Computed values

## Si3GeSn2 (No. 119), under +2.25% shear between [001] and [110]
GFN1-xTB (tight binding) results
strain-induced change in total energy: 1.329 meV/atom
shearing stress (τ): 0.731 GPa

## Sr3MgPtO6 (No. 167), uniaxial [1-100] strain of -1.6%
DFT (PBE) results
calculated band-gap energy: 2.59 eV

## Ba3Y2O5F2 (No. 139)
SevenNet-0 (machine-learned potential) results
lowest ω_opt(Γ) (< 0 if imaginary): -54.44 cm^-1

## Li3Co4NbO8 (No. 12)
PBE+U results
length of lattice vector a: 10.32 Å
unit-cell edge length b: 6.094 Å
c-axis lattice parameter: 6.096 Å
∠(a, c) of the conventional cell: 125.9 deg

## Ti2Nb2CN3 (No. 47)
PET-OMAD-S (machine-learned potential) results
atomic volume: 10.1 Å^3/atom

## Pd6GeSi2 (P-6)
LAK results
calculated band-gap energy: 0.00 eV

## TaVO5 (No. 11), uniaxial [100] strain of -2%
r2SCAN meta-GGA results
longest center-to-vertex distance in the Ta coordination polyhedron: 2.242 Å
mean transverse strain ε_trans: 0.309 %

## ordered In0.8Al0.2P (No. 160), biaxially strained by -2.4% in the (10-10) plane
DFT (PBE) results
atomic volume: 24.5 Å^3/atom

## TiMoSe4 (No. 164)
rev-vdW-DF2 results
atomic volume: 20.7 Å^3/atom

## PtNi3Si4 (No. 36), uniaxial [010] strain of +0.8%
WC results
atomic volume: 12.8 Å^3/atom

## NaPF4 (No. 166)
PET-MAD-S 1.6+D3(BJ) (machine-learned potential) results
ΔEf: -2.15 eV/atom

## Ca4ZnO5 (No. 87)
revPBE results
effective mass of electrons: 0.40 m₀

## Pb2FeNbO6 (No. 123), biaxially strained by +2.4% in the (001) plane
DFT (PBE) results
remark: not the ground state
strain perpendicular to the (001) plane: -2.596 %

## TiO2-B, biaxially strained by -2% in the (001) plane
DFT (PBEsol) results
longest center-to-vertex distance in the Ti coordination polyhedron: 2.144 Å
strain perpendicular to the (001) plane: 1.772 %

## ZnAlC (No. 216)
optB88-vdW results
atomic volume: 12.5 Å^3/atom

## face-centered cubic Co
PW91 results
density of states N(E) averaged over approximately EF ± 0.2 eV: 1.190 states/eV per atom
⟨vF⟩: 3.693 10⁵ m/s
DOS spin polarization near EF: -73.74 %
maximum local spin moment: 1.717 μB
experiment: Co (cubic close-packed (fcc), nanocrystalline, Fm-3m): ordered moment = 1.8 μB (film, 21.6 nm, for Co, 300 K, SQUID magnetometry)

## Ti2Ru4IrAl3 (No. 99)
DFT (PBE) results
density of states N(E) averaged over approximately EF ± 0.2 eV: 0.475 states/eV per atom

## TiSi2O6 (No. 5)
DFT (PBEsol) results
length of lattice vector a: 9.401 Å
unit-cell edge length b: 4.943 Å
c-axis lattice parameter: 5.670 Å
mass density: 2.522 g/cm³
mean NN distance: 1.654 Å
∠(a, c) of the conventional cell: 91.39 deg

## Sc2InGaAl2N6 (No. 5), C2 chemical order, 57% hetero-pairs
DFT (PBEsol) results
total energy minus that of the C2 configuration in which 71% of pairs are unlike: -8.632 meV/atom

## WGeSi (No. 63), uniaxial [100] strain of -0.8%
SCAN results
density of states N(E) averaged over approximately EF ± 0.2 eV: 0.092 states/eV per atom
strain-induced change in total energy: 1.279 meV/atom
tension-positive uniaxial stress: -3.544 GPa

## ordered Sn0.125Si0.875 (No. 215), uniaxial [110] strain of +0.5%
DFT (PBEsol) results
lowest ω_opt(Γ) (< 0 if imaginary): 89.61 cm^-1

## NbWTi2O8 (No. 44), uniaxial [010] strain of +2%
r2SCAN meta-GGA results
density of states N(E) averaged over approximately EF ± 0.4 eV: 0.564 states/eV per atom

## ordered Al0.5In0.5Sb (No. 115)
DFT (PBEsol) results
calculated smallest valence-to-conduction band gap at the same k-point: 0.627 eV

## alpha-quartz SiO2
DFT (PBE) results
remark: doubtful
hole effective mass (harmonic mean over directions): 3.463 m₀

## ordered Sn0.25Ge0.75Se (No. 6)
rev-vdW-DF2 results
ΔEf: -0.30 eV/atom

## Pb2HfNbO6 (No. 123), biaxially strained by -0.75% in the (001) plane
PET-MAD-S 1.6 (machine-learned potential) results
strain-induced change in total energy: 1.810 meV/atom
average of the two in-plane principal stresses (tension taken as positive): -2.865 GPa

## defect chalcopyrite CdGa2Se4, biaxially strained by +1.5% in the (001) plane
DFT-LDA results
atomic volume: 24.9 Å^3/atom
experiment: unstrained CdGa2Se4 (I-4): volume = 25.28 Å³/atom (diffraction)

## TiHfCN (No. 6), uniaxial [001] strain of +1.6%
DFT-LDA results
density of states N(E) averaged over approximately EF ± 0.4 eV: 0.306 states/eV per atom

## Li4PbSe2I2 (No. 123), uniaxial [100] strain of +2.4%
DFT (PBE) results
atomic volume: 28.6 Å^3/atom

## AgInCl2 (No. 166)
DFT (PBEsol) results
remark: without LO-TO splitting
highest-frequency Γ mode without LO–TO splitting: 186 cm^-1

## ordered Bi2Se1.5Te1.5 (No. 6)
PBE+D3(BJ) results
atomic volume: 30.5 Å^3/atom

## TiZrBi2Br2, sheet
MACE-MPA-0 (machine-learned potential) results
ΔEf: -0.62 eV/atom